LDA run on VSn3S7Se [No. 156], (0001) biaxial strain, ε = +1% finished: magnetization M = 0.09 μ_B/atom
GGA-PBE run on FeCoPdNi [No. 47] finished: magnetization M = 1.40 μ_B/atom; vs experiment: FeCoPdNi (alloy, Fm-3m): saturation moment per atom = 1.453 μB (50 K, isothermal magnetization)
GGA-PBE run on CoCu [P3m1], +1% biaxial strain in the (0001) plane, other dimensions held finished: magnetization M = 0.81 μ_B/atom
GGA-PBEsol run on TiVCN [No. 156], cell parameters taken from TiNbCN finished: magnetization M = 0.23 μ_B/atom